DFT results

## GeSnSSe3, sheet
r2SCAN+SOC results
remark: doubtful
conduction band minimum below the vacuum level: 5.7 eV

## ZnSO4 (space group I-4, no. 82)
GGA-PBE results
calculated energy gap: 4.7 eV

## HfZrSi2O8 (space group I-4m2, no. 119), uniaxially strained by -0.8% along [100]
GGA-PBE results
calculated minimum vertical band gap: 4.992 eV

## Co2Ni2Cu4Al7 (space group P3m1, no. 156), ε_biax = -2.4% in the (0001) plane
GGA-PBE results
strain along the (0001) plane normal: 1.312 %

## As4Se4BrClI2, freestanding sheet, uniaxial ε = +0.75% along the shortest lattice translation
GGA-PBEsol results
ionisation energy: 5.4 eV

## ordered Mg0.5Zn0.5O (space group P3m1, no. 156), ordered P3m1 structure with 33% unlike-atom pairs
r2SCAN+D3(BJ) results
calculated energy gap: 2.1 eV
measured: Mg0.5Zn0.5O (alloy, P63mc): band gap = 4.5 eV (film)

## HfSiC2 (space group P3m1, no. 156)
PW91 results
hole effective mass (harmonic mean over directions): 0.883 m₀

## W (space group Im-3m)
SCAN results
electronic density of states near the Fermi level (within about 0.2 eV): 0.408 states/eV per atom
average v_F: 9.072 10⁵ m/s
direction-averaged ω_p: 8.132 eV
bulk resistivity × MFP, directional mean: 7.905 10⁻¹⁶ Ω m²
measured: plasma energy = 6.41 eV (Drude fit by eye to infrared optical constants); W (Im-3m): product of resistivity and mean free path = 10.1 10⁻¹⁶ Ω m² (film, by Fuchs' model, Fuchs-Sondheimer fit of resistivity against thickness)